Compound & Symmetry & System & Functional & Remark & Result & measured \\
\hline
Cd1 Cs1 Na1 S2 & I$\bar{4}$m2, No. 119 & - & PET-OMat-S (machine-learned potential) & - & formation energy -0.97 eV per atom & - \\
MnCN2 & P-6m2 & - & PBEsol & - & formation energy 0.02 eV per atom & - \\
ordered Ga$_{0.25}$Al$_{0.75}$N & R3m, No. 160 & at a pressure of 8 GPa & r2SCAN & - & lattice constant a 3.076 Å; lattice constant c 30.14 Å; density 4.169 g/cm³; mean distance to the nearest neighbour 1.872 Å; shortest distance from Al to its first shell of neighbours 1.858 Å; longest distance from Al to its first shell of neighbours 1.879 Å & - \\
In1 Nb1 O4 & F$\bar{4}$3m, No. 216 & - & r2SCAN & without LO-TO splitting & highest zone-center phonon frequency 988 cm⁻¹ & In1 Nb1 O4 (P2/c): highest zone-centre phonon = 817 cm⁻¹ (powder, Raman spectroscopy) \\
Br1 Cs3 I2 & P$\bar{3}$m1, No. 164 & - & HSE06 & - & formation energy -1.82 eV per atom & - \\
Al5 As4 Bi3 In2 & R3m, No. 160 & uniaxial [1$\bar{1}$00] strain of +1.6%, laterally clamped & MACE-MPA-0 (machine-learned potential) & - & energy relative to the unstrained cell 1.535 meV/atom; uniaxial stress, positive in tension 1.063 GPa & - \\
LaYIn2O6 & Pmn21 & - & r2SCAN & - & static dielectric constant 21.5 & - \\
Hf2 S1 Se5 Sn1 & Cm, No. 8 & +2% [010] uniaxial strain & r2SCAN+D3(BJ) & - & longest distance from Hf to its first shell of neighbours 2.728 Å; mean transverse strain -0.481 % & - \\
HfS3 & P21/m & -4.5% uniaxial strain along [010] & MACE-MPA-0+D3(BJ) (machine-learned potential) & doubtful & energy relative to the unstrained cell 17.95 meV/atom; uniaxial stress, positive in tension -6.905 GPa & - \\
C1 Ga1 Ta1 Ti1 & P$\bar{3}$m1, No. 164 & under biaxial strain of -3% in the (0001) plane & HISS & - & volume 13.1 Å³ per atom & - \\
Pb1 Se1 Sn1 Te1 & Amm2, No. 38 & under biaxial strain of +1% in the (010) plane & r2SCAN+rVV10 & - & volume 30.5 Å³ per atom & - \\
ordered PbS$_{0.8}$Se$_{0.2}$ & I4/mmm, No. 139 & - & PET-OMAD-S (machine-learned potential) & - & volume 26.3 Å³ per atom & - \\
Pt2 Zr3 & P$\bar{3}$m1, No. 164 & - & rSCAN & - & volume 21.6 Å³ per atom & - \\
B4 Ba2 Co1 Ir2 Rh1 & C222, No. 21 & - & rev-vdW-DF2 & - & density of states within about 0.2 eV of the Fermi level 0.272 states/eV per atom & - \\
Mg1 Rh2 Si1 & P4/mmm, No. 123 & - & HSE06 & - & density of states within about 0.2 eV of the Fermi level 0.295 states/eV per atom; mean Fermi velocity 5.641 10⁵ m/s & - \\
As2 H2 O6 Ti1 & P$\bar{3}$, No. 147 & - & SCAN+rVV10 & - & volume 11.7 Å³ per atom & - \\